AuCu3-type LaPb$_3$
functional: r2SCAN
energy of formation: -0.55 eV/atom
measured: formation enthalpy -229.3 kJ/mol (300 K, direct isoperibol calorimetry)

orthorhombic Cu$_2$GeSe$_4$Sr (No. 40)
functional: r2SCAN+rVV10
density-of-states mass of the electrons: 0.97 mₑ
electron mass in the lightest direction: 0.42 mₑ
electron mass in the heaviest direction: 1.19 mₑ
electrons' distance to the next band at their edge: 0.76 eV
density-of-states mass of the holes: 1.81 mₑ
hole mass in the lightest direction: 0.43 mₑ

tetragonal BeCl$_4$K$_2$ (No. 121)
functional: r2SCAN+rVV10
density: 2.07 g/cm³
energy above competing phases: 77 meV/atom
cohesive energy: 3.60 eV/atom

monoclinic Ba$_3$N$_4$ (No. 5), wavelength: 633, thickness: 10
functional: r2SCAN
least plasma energy over polarisations: 0.60 eV
width of the clear window above the lowest plasmon: 0.00 eV
reflectance at 633 nm: 49 %
plasmonic quality −ε1/ε2 at 633 nm: 0.00
lightness L*: 70
redness a*: 0.00

orthorhombic Cs$_2$Pt$_3$Se$_2$Te$_2$ (No. 42)
functional: PBE
energy of formation: -0.68 eV/atom

rhombohedral As$_3$Sn$_4$ (No. 166)
functional: r2SCAN+rVV10, for the best-conducting or the mean polarisation
remark: above a zero of ε1 at 0.78 eV that is too damped to count
energy of the lowest plasmon for the best-conducting or the mean polarisation: 15.72 eV

SnICl (Pnma)
functional: r2SCAN+rVV10 with independent particles and HSE06's gap, at 589 nm
birefringence at 589 nm, if that lies below the direct gap: 0.324
refractive index at 589 nm, if that lies below the direct gap: 2.69

NaNbMoO6 (P1)
functional: r2SCAN
energy of formation: -2.43 eV/atom

TlBa2PaO6 (C2/m)
functional: r2SCAN
net moment: 0.00 μB/atom

hexagonal bismuth trifluoride (BiF$_3$) (No. 194), temperature: 300
functional: PET-OMAD, anharmonic (SCPH) (on a structure that the potential relaxed and DFT didn't)
lowest static frequency in the superlattice at 300 K by SCPH in a learned potential: -66 cm⁻¹
static frequency of the softest mode that doubles the cell at 300 K by SCPH in a learned potential: -38 cm⁻¹
anharmonicity σ at 300 K by SCPH in a learned potential: 0.55

hexagonal ordered YHg$_{0.5}$Zn$_{1.5}$ (No. 191)
functional: r2SCAN+rVV10
energy of formation: -0.48 eV/atom

KTl2 (P63/mmc)
functional: a learned potential, on a structure that the potential relaxed and DFT didn't
volume by a learned potential, on a structure that it relaxed and DFT didn't: 31.59 Å³ per atom
formation energy by a learned potential, on a structure that it relaxed and DFT didn't: -0.134 eV per atom
energy above rivals by a learned potential, on a structure that it relaxed and DFT didn't: 21 meV per atom

TiS (P-6m2)
functional: r2SCAN+rVV10
net moment: 0.00 μB/atom

trigonal CoLiS$_2$ (No. 164)
functional: r2SCAN
volume: 14.2 Å³/atom

monoclinic ClIPtTe (No. 11)
functional: optB86b-vdW
density: 7.85 g/cm³
energy above competing phases: -30 meV/atom

trigonal ordered PbMg$_{0.5}$Zn$_{0.5}$Te$_2$ (No. 156)
functional: r2SCAN+rVV10
net moment: 0.00 μB/atom

Ga5Si11As4 (R3m)
functional: r2SCAN
energy of formation: -0.14 eV/atom

Sr2ThS3 (C2/m)
functional: PBEsol
energy of formation: -2.01 eV/atom

Ba2CaP2 (Ibam)
functional: r2SCAN
mean energy of the longitudinal polar phonons: 22 meV

BaAgP3O9 (P212121)
functional: HSE06
calculated band gap: 5.11 eV

rhombohedral ScSe$_2$Y (No. 166)
functional: PBEsol with the coupling to phonons
Sommerfeld coefficient γ: 9.62 mJ/(mol K²)

Pb2LuSbO6 (C2/c), temperature: 300
functional: Boltzmann equation in r2SCAN
mean lattice thermal conductivity at 300 K by the Boltzmann equation in r2SCAN: 1.30 W/(m K)

Ag4I3Br (Pm-3m)
functional: r2SCAN+rVV10
energy of formation: -0.29 eV/atom

orthorhombic B$_4$FeIr (No. 25)
functional: r2SCAN
density: 9.43 g/cm³
energy above competing phases: 59 meV/atom
cohesive energy: 6.21 eV/atom
states at Fermi level: 0.35 per eV per atom